HSE06 predicts that Sb2OF8 (C2/c) has a calculated electronic band gap of 4.92 eV.

GW (G₀W₀@r2SCAN) gives ZnBa2P2 (Ibam) (start: r²SCAN) a calculated electronic band gap of 1.36 eV.

In experiments on MoSe2 (R3m), the optical gap is 1.54 eV (nanostructure, 1 layer, photoluminescence). HSE06 gives 3R-molybdenum diselenide a calculated electronic band gap of 1.41 eV.

HSE06 with spin-orbit coupling gives AlLaTeO6 (P-31c) a calculated electronic band gap of 5.63 eV.

PBE0 gives ZrSrSi2O7 (P21/c) a calculated electronic band gap of 7.55 eV.

r2SCAN+rVV10 gives HgSc3N (Pm-3m) a calculated electronic band gap of 0.00 eV.

GW (G₀W₀@r2SCAN) predicts that pentasulfur hexanitride (C2/c) has a calculated electronic band gap of 4.07 eV.

Experiment gives Bi2SrO6 (P-31m) an optical gap of 2.0 eV (diffuse reflectance). HSE06 with spin-orbit coupling predicts that Bi2SrO6 (P-31m) has a calculated electronic band gap of 2.81 eV.

Experimentally, Bi2Ti4O11 (monoclinic, C2/c) has an optical gap of 3.24 eV (powder, UV-Vis diffuse reflectance). HSE06+D3 predicts that β-bismuth tetratitanate has a calculated electronic band gap of 3.58 eV.

HSE06 gives ordered GeTe0.5S0.5 (P21/m) a calculated electronic band gap of 0.69 eV.

Experimentally, Bi2TeSe2 (alloy, R-3m) has a band gap of 0.25 eV (ARPES at 10-80 K). HSE06+D3 gives tetradymite-type Bi2TeSe2 a calculated electronic band gap of 1.04 eV.

HSE06 predicts that CoNa4O3 (Cc) has a calculated electronic band gap of 2.79 eV.

Experiment gives ZnGeP2 (I-42d) a band gap of 2.2 eV. DD-r2SCANH with spin-orbit coupling gives chalcopyrite ZGP a calculated electronic band gap of 1.86 eV.

HSE06 predicts that Mg4Bi2O9 (P-3c1) has a calculated electronic band gap of 3.03 eV.

PBE0 gives MnPb8Ge7F48 (P-1) a calculated electronic band gap of 5.40 eV.

G0W0 with spin-orbit coupling predicts that ordered ZnTe0.2S0.8 (I-4m2) has a calculated electronic band gap of 2.41 eV.

HSE06 predicts that SrPt4As6 (C2/c) has a calculated electronic band gap of 0.43 eV.

HSE06 predicts that NaCuTe2 (P21/c) has a calculated electronic band gap of 0.69 eV.

HSE06 predicts that Mg3HgS4 (I-42m) has a calculated electronic band gap of 3.20 eV.

HSE06 predicts that AgC3ON3 (Pbca) has a calculated electronic band gap of 3.00 eV.

HSE06 gives monoclinic lithium nitridoborate a calculated electronic band gap of 4.74 eV.

r2SCAN+rVV10 gives Zr4BN3 (R-3m) a calculated electronic band gap of 0.00 eV.

As measured, Ga2O3 (R-3c) has a band gap of 5.1 eV (α, corundum). r2SCAN+rVV10 gives α-Ga2O3 (R-3c) a calculated electronic band gap of 3.59 eV.

HSE06 predicts that Pt3Ca2O8 (R-3m) has a calculated electronic band gap of 2.97 eV.

DD-r2SCANH with spin-orbit coupling predicts that GaAg2BSe4 (I-4) has a calculated electronic band gap of 2.05 eV.

Experimentally, DyBi (Fm-3m) has a band gap of 0 eV (metallic, no gap). r2SCAN+rVV10 predicts that DyBi (Fm-3m) (remark: 4f levels left out) has a calculated electronic band gap of 0.00 eV.

r²SCAN gives Pt12CrTi3 (P4/mmm) a calculated electronic band gap of 0.00 eV.

Measurements on PbF2 (cubic, Fm-3m) find a band gap of 5.0 eV. HSE06+D3 gives cotunnite-type lead difluoride a calculated electronic band gap of 5.57 eV.

r²SCAN gives GaPdLa (Pnma) a calculated electronic band gap of 0.00 eV.

PBEsol predicts that CaGe (Cmcm) has a calculated electronic band gap of 0.00 eV.

LDA gives Ir3Si2 (P-3m1) a calculated electronic band gap of 0.00 eV.

DD-r2SCANH with spin-orbit coupling gives TaBa3As3O (Pnma) a calculated electronic band gap of 1.97 eV.